{"formula": "Ag3Ir3Mo2W4", "sg": "Pm", "case": "neutral Mo vacancy (V(Mo)) (next to 4 Ag, 4 Ir, 1 Mo and 3 W), 24-atom cell, chemical potentials of the pure elements", "xc": "PET-OMat-S (machine-learned potential)", "E_f [eV]": 1.71}
{"formula": "α-BeI2", "sg": "Ibam", "xc": "SevenNet-l3i5+D3(BJ) (machine-learned potential)", "atomic volume [Å³/atom]": 31.1, "expt.": "volume = 34.29 Å³/atom (diffraction)"}
{"formula": "GaInSSe", "sg": "P-6m2", "case": "neutral Ga vacancy (V(Ga)), supercell size: 32 atoms", "xc": "PBE+D3(BJ)", "computed maximum bandgap in the neighbourhood of the Fermi energy [eV]": 0.475, "computed HOMO-LUMO energy gap ΔEHL [eV]": 0.000}
{"formula": "GaAlO3", "sg": "R-3", "case": "(10-11) surface, 8.1 Å film", "xc": "PBE", "ionization potential (IP) [eV]": 7.21}
{"formula": "Hf2SSe2Te", "case": "isolated sheet", "xc": "r2SCAN", "ionization potential (IP) [eV]": 5.28}
{"formula": "Nb2Se8I", "sg": "I422", "xc": "MACE-MPA-0 (machine-learned potential)", "E_form [eV/atom]": -0.59}
{"formula": "GeH", "case": "isolated sheet", "xc": "PBEsol", "electron affinity (EA) [eV]": 3.66}
{"formula": "TiZrHf2S8", "sg": "P2/m", "xc": "PBE+D3(BJ)", "mass per unit volume [g/cm³]": 4.989, "mean NN distance [Å]": 2.497, "mean Zr–neighbor distance (6 nearest neighbors) [Å]": 2.547, "mean Ti–neighbor distance (6 nearest neighbors) [Å]": 2.449}